KLaHf₂O₆ (space group Amm2) by PBEsol (remark: doubtful) → energy of formation -3.4 eV/atom
ordered MgSe₀.₁₂₅Te₀.₈₇₅ (space group Fmm2), (100) biaxial strain, ε = -0.75% by HSE06 → volume 32 Å³/atom
BaNi₂Si (space group R3m) by vdW-DF2 (remark: doubtful: it includes the strain energy of another functional's geometry) → energy of formation -0.3 eV/atom
Sc2In2P3F3 (space group C2), +3% uniaxial strain along [010] by sX-LDA → computed smallest direct gap 1.045 eV
wurtzite CdTe (space group P63mc), +3% shear strain between [0001] and [11-20] by GLLB-SC → hole mass (harmonic mean over directions) 0.226 m_e; vs lab value: unstrained CdTe (zincblende, F-43m): hole mass = 0.63 m_e (300 K)
GeIBr₂ (space group C2/m), pressure: 3 GPa by rev-vdW-DF2 → mean electron mass 0.58 m_e
Ca₃Hg₃As₂Sb (space group P-62m) by PBEsol (remark: without LO-TO splitting) → top optical phonon 169 cm-1
NbMnIn (space group P6₃/mmc) by LDA → energy of formation 0.1 eV/atom
Co₆Li₂CdSi₃ (space group Cmmm), with the lattice vectors of Co₆Zn₂CdSi₃ by HSE06 (remark: doubtful: the cells may be in different spin or electronic states, so their differences needn't come from the stated change) → density of states within about 0.4 eV of the Fermi level 0.319 states/eV per atom
Ru₂FeNiAl₄ (space group P4mm) by PET-OMat-S (machine-learned potential) (remark: without LO-TO splitting) → top optical phonon 344 cm-1
C₄H₃RuO₄P (space group Cc) by rev-vdW-DF2 (remark: doubtful) → hole mass (harmonic mean over directions) 8.487 m_e
Ag₃Cu₅ (space group P2/m), (001) biaxial strain, ε = -1.5% by r2SCAN (remark: doubtful: the k-mesh, or the interpolation on it, may be too coarse) → density of states within about 0.2 eV of the Fermi level 0.277 states/eV per atom
Eu3Sn2Se2Te3 (space group C2/m) by MACE-MPA-0 (machine-learned potential) → shear modulus (Hill average) 22.17 GPa, Young's modulus (Hill average) 55.76 GPa, Poisson's ratio (Hill average) 0.258, longitudinal speed of sound in a polycrystal 3.266 km/s, transverse speed of sound in a polycrystal 1.867 km/s, elastic Debye temperature 194.1 K
orthorhombic perovskite bismuth indate (space group Pna2₁), (100) biaxial strain, ε = +1.5% by r2SCAN → computed smallest direct gap 3.549 eV
NaCrTe₂ (space group P-3m1) by PBEsol (remark: without LO-TO splitting) → top optical phonon 229 cm-1
CsScS₂ (space group P6₃/mmc), pressure: 0.5 GPa by r2SCAN → mean electron mass 0.57 m_e
Ca₂BiPO₆ (space group Cmc2₁) by r2SCAN → volume 14 Å³/atom
YS (space group F-43m) by r2SCAN → energy of formation -1.8 eV/atom
Ag₄Fe₂Sn₂Se₇S (space group Pm), pressure: 4 GPa by HSE12s → computed smallest direct gap 1.346 eV, largest spin moment on one atom 3.579 μB
Li₂CaPbCl₆ (space group R3), ε_[0001] = -1.5%, uniaxial by r2SCAN → volume 24 Å³/atom
Ce₂Se₂BrCl (space group P-4m2), uniaxially strained by +2% along [001], zero transverse strain by PBEsol+SOC → computed band gap 0.0 eV
Li₁₀SiP₂Se₁₂ (space group P4₂mc), ε_[100] = -1%, uniaxial by r2SCAN → volume 22 Å³/atom
Cs₂SrClI₃ (space group Immm), with the lattice vectors of Cs₂CaClI₃ by r2SCAN → elastic Debye temperature 107.6 K
ordered Ga₀.₂Al₀.₈P (space group I-4m2) by HSE06 → computed band gap 2.3 eV
C₁₄H₁₄Cl₂N₂OZn (space group P-1), pressure: 1 GPa by r2SCAN+D3(BJ) → volume 10 Å³/atom; vs lab value: C14H14Cl2N2OZn (P-1) at ambient pressure: volume = 11.29 Å³/atom (293 K, diffraction)
Hf2TaVS8 (space group P3m1), on the lattice of Hf2TaZrS8 by r2SCAN+rVV10 (remark: doubtful) → density of states within about 0.4 eV of the Fermi level 0.350 states/eV per atom
Li₂LaSbTe₃S (space group Pm) by HSE06 → energy of formation -1.1 eV/atom
RuFe₂ZnC (space group P4/mmm), uniaxially strained by +3.6% along [001], zero transverse strain by mBEEF → density of states within about 0.2 eV of the Fermi level 0.632 states/eV per atom, spin polarisation near the Fermi level -56.59 %, largest spin moment on one atom 2.366 μB, energy relative to the unstrained cell 19.19 meV/atom, uniaxial stress, positive in tension 15.47 GPa
CoPtNi₂Al₄ (space group P4mm) by HSE06 (remark: doubtful: it includes the strain energy of another functional's geometry) → energy of formation -0.8 eV/atom
Hf₂SnGeO₈ (space group I-4m2), +1.5% shear, axes [110] and [001] by r2SCAN → computed smallest direct gap 3.896 eV
americium phosphide (AmP) (space group R-3m) by r2SCAN (remark: not the ground state) → computed band gap 0.0 eV
Ta₇Co (space group Im-3m) by PBEsol → volume 17 Å³/atom